Simulation summary

Within r²SCAN, TaIrZn in Imm2 (on the lattice of TaIrAu) is found to have a calculated bandgap of 0.00 eV.

Within optB88-vdW, CuNb₂ in I4/mcm is found to have an atomic volume of 16.2 Å3/atom.

HgCdSTe in Pm was studied in PET-OMat-S (machine-learned potential), where its formation energy per atom equals -0.32 eV/atom.

Within r²SCAN, AlGa₂N₃ in I4̄m2 (+1.6% uniaxial strain parallel to [110]) is found to have an atomic volume of 11.1 Å3/atom.

Li₃FrS₂ in P3̄m1 (ε_biax = +2% in the (101̄0) plane, all other strains zero) was studied in r²SCAN+D4+SOC, where its calculated bandgap equals 2.92 eV.

Ag₄CaP₂ in Cmmm (2.5 GPa) was studied in r²SCAN (remark: without LO-TO splitting), where its highest Γ-point phonon frequency equals 418 1/cm.

Within HSE06, SiGeO4 in Pnc2 is found to have a calculated bandgap of 5.57 eV.

AuNbTiTa in P4mm was studied in PBEsol, where its formation energy per atom equals -0.18 eV/atom.

Y3NiAg2 in C2/m was studied in MACE-MPA-0 (machine-learned potential), where its atomic volume equals 22.8 Å3/atom.

normal spinel magnesium aluminium oxide (-4.5% uniaxial deformation along [111], cell otherwise fixed) was studied in r²SCAN, where its strain-induced change in total energy equals 26.39 meV/atom and its axial stress under uniaxial loading (tensile positive) equals -19.93 GPa.

Within HSE06, Pd₂Pt in P3̄m1 is found to have a density of states within about 0.4 eV of the Fermi energy of 1.245 states/eV per atom.

Within r²SCAN+D3(BJ)-ATM, CsIrSe2 in P-3m1 (on the lattice of CsIrS2) (remark: without LO-TO splitting) is found to have a highest Γ-point phonon frequency of 246 1/cm.

Au₂Pt₂Mo in P3̄m1 (+1% uniaxial strain parallel to [11̄00]) was studied in MACE-MPA-0 (machine-learned potential), where its lowest optical phonon frequency at Γ (imaginary shown as negative) equals 23.86 1/cm.

Within rVV10, beryllium selenide in P4/nmm is found to have an atomic volume of 18.8 Å3/atom.

Within r²SCAN, BiPdSc in F4̄3m (fixed LaPdBi cell) is found to have an avg. NN distance rNN of 2.999 angstrom and a mean distance d_avg of the 4 nearest atoms from the Sc site of 2.999 angstrom.

ZnAl in I4₁/amd was studied in r²SCAN, where its density of states within about 0.2 eV of the Fermi energy equals 0.288 states/eV per atom, its average vF equals 15.85 10⁵ m/s, its Drude ħω_p (rms average over x, y and z) equals 11.65 eV, its intraband plasma energy for polarisation parallel to the basal plane equals 11.87 eV, its Drude plasma energy ħω_p along the c axis equals 11.19 eV and its orientationally averaged ρλ figure of merit equals 6.162 10⁻¹⁶ Ω m².

CuLaP in P6₃/mmc was studied in PBEsol, where its GH equals 68.50 GPa, its Hill Young's modulus EH equals 169.6 GPa, its elastic modulus C11 equals 214.3 GPa, its elastic modulus C12 equals 68.45 GPa, its elastic modulus C13 equals 63.03 GPa and its elastic modulus C33 equals 161.5 GPa.

Within PET-OMat-S (machine-learned potential), BN in F-43m is found to have a direction-averaged lattice contribution to the thermal conductivity at room temperature of 709.7 W m-1 K-1 and a κl,avg (300 K, no isotope scattering) of 1459 W m-1 K-1. Experiment gives it a thermal conductivity of 7.6 W/(cm K) (zincblende, 298 K).

Within LDA, SrBaO₈ in C2 is found to have a formation energy per atom of -1.45 eV/atom.

Co₂V in Immm was studied in PET-OMat-S (machine-learned potential), where its GH equals 68.07 GPa, its Hill Young's modulus EH equals 182.7 GPa, its Poisson's ratio (Hill) equals 0.342, its isotropic aggregate VP equals 5.864 km/s, its polycrystalline shear wave velocity equals 2.876 km/s and its Debye temperature (elastic) equals 427.8 K.

Within PET-OMAD-S (machine-learned potential), Al₂Ga₃BAs₆ in P3m1 (ε_biax = +1.6% in the (0001) plane, all other strains zero) is found to have a lowest optical phonon frequency at Γ (imaginary shown as negative) of 39.55 1/cm.

cuprite (red copper oxide) (4 GPa) was studied in PBEsol (remark: without LO-TO splitting), where its highest Γ-point phonon frequency equals 683 1/cm. Measurements on Cu2O (cuprite, Pn-3m) at ambient pressure find a highest zone-centre phonon of 605 cm⁻¹ (single crystal, infrared reflectance with Kramers-Kronig transformation).

Ag₃Pd₅ in Cmmm was studied in PBEsol+SOC, where its density of states within about 0.2 eV of the Fermi energy equals 0.870 states/eV per atom.

LaYPt2 in Amm2 (+0.8% biaxial strain in the (001) plane) was studied in HSE06, where its lowest optical phonon frequency at Γ (imaginary shown as negative) equals 65.20 1/cm.

Ga₂InYN₄ in P3m1 was studied in PET-OMat-S (machine-learned potential), where its elastic modulus C44 equals 35.02 GPa, its Poisson's ratio (Hill) equals 0.317, its isotropic aggregate VP equals 5.852 km/s, its polycrystalline shear wave velocity equals 3.028 km/s and its Debye temperature (elastic) equals 413.9 K.

Within r²SCAN, InScYN₃ in P3m1 (ε_biax = -1% in the (0001) plane) is found to have a unit cell dimension a of 3.306 angstrom, a cell parameter along the c axis of 8.061 angstrom, a density of 6.325 g cm⁻³, an avg. NN distance rNN of 2.311 angstrom, a minimum distance from Sc to its nearest neighbors of 2.263 angstrom and a longest Sc–X distance (X = first-shell neighbor) of 2.316 angstrom.

Within SCAN+rVV10, PtKO₆I in P312 (remark: doubtful) is found to have a directionally averaged hole effective mass (harmonic mean) of 6.173 m0.

AuPtRhHf in Pmmm was studied in r²SCAN+SOC, where its formation energy per atom equals -0.88 eV/atom.

Within r²SCAN, SnCdS₂ in P4/mmm is found to have a density of states within about 0.2 eV of the Fermi energy of 0.149 states/eV per atom.

Within HSEsol, ZnSn₂MgSe₄ in P4̄2m is found to have a calculated direct gap Eg,dir of 1.151 eV and a directionally averaged hole effective mass (harmonic mean) of 0.411 m0.

Within r²SCAN+D3(BJ), NiAs-type SnAu (ε_biax = +2.4% in the (0001) plane) is found to have an atomic volume of 23.2 Å3/atom. In experiments on unstrained SnAu (P63/mmc), the volume is 22.35 Å³/atom (diffraction).

thortveitite-type indium digermanate in C2/m (ε_biax = +1% in the (001) plane) was studied in PBEsol, where its strain-induced change in total energy equals 1.433 meV/atom and its mean in-plane stress σ∥ (positive = tensile) equals 1.758 GPa.